## Na3Sc2InS6 (C2/m)
PET-OMAD-S (machine-learned potential) results
average volume per atom: 20.1 Å³ per atom

## K2PtBr4 (P4/mmm), +1% biaxial strain in the (001) plane
r²SCAN results
average volume per atom: 34.4 Å³ per atom

## HfRuPdSi₂ (I4̄m2)
GGA-PBE results
average volume per atom: 15.6 Å³ per atom

## A15 V₃Au (Pm3̄n)
GGA-PBEsol results
average volume per atom: 13.9 Å³ per atom
measured: V3Au (Pm-3m): volume 15.57 Å³/atom (diffraction)

## Sn2GeSi (P-4m2), +2% uniaxial strain along [001]
DFT-LDA results
average volume per atom: 26.8 Å³ per atom

## MgZnO₂ (P4̄m2), -1.6% biaxial strain in the (100) plane
GGA-PBEsol results
average volume per atom: 11.6 Å³ per atom

## B2 TaW, 1 + 1 superlattice
SevenNet-0 (machine-learned potential) results
average volume per atom: 17.1 Å³ per atom

## zircon-type LuPO₄, at 6 GPa
GGA-PBE results
average volume per atom: 11.5 Å³ per atom
measured: LuPO4 (I41/amd) at ambient pressure: volume 11.40 Å³/atom (diffraction)

## zinc-blende CdS (F-43m), at 4 GPa
GGA-PBE results
average volume per atom: 24.5 Å³ per atom
measured: CdS (F-43m) at ambient pressure: volume 24.81 Å³/atom (diffraction)

## AlB2-type MgB₂, -0.5% uniaxial strain along [11-20]
GGA-PBE results
average volume per atom: 9.6 Å³ per atom
measured: unstrained MgB2 (P6/mmm): volume 9.68 Å³/atom (diffraction)

## α-alane (AlH₃), +2% biaxial strain in the (10-10) plane
MACE-MPA-0 (machine-learned potential) results
average volume per atom: 9.3 Å³ per atom
measured: unstrained AlH3 (Pnnm): volume 9.52 Å³/atom (293 K, diffraction)

## 2H-SiC (P6₃mc), +1.5% biaxial strain in the (0001) plane
EDIP (force field) results
average volume per atom: 10.6 Å³ per atom
measured: unstrained SiC (P63mc): volume 10.34 Å³/atom (diffraction)

## LiZnPS4 (I-4)
GGA-PBEsol results
average volume per atom: 20.8 Å³ per atom
measured: volume 20.96 Å³/atom (diffraction)

## GaAs, +2.4% uniaxial strain along [110]
GGA-PBEsol results
average volume per atom: 23.0 Å³ per atom
measured: unstrained GaAs (F-43m): volume 22.59 Å³/atom (diffraction)

## NbFeSb (F4̄3m)
TPSS results
average volume per atom: 17.3 Å³ per atom

## zinc-blende GaP (F-43m), at 2 GPa
GGA-PBEsol results
average volume per atom: 19.6 Å³ per atom
measured: GaP (F-43m) at ambient pressure: volume 20.24 Å³/atom (diffraction)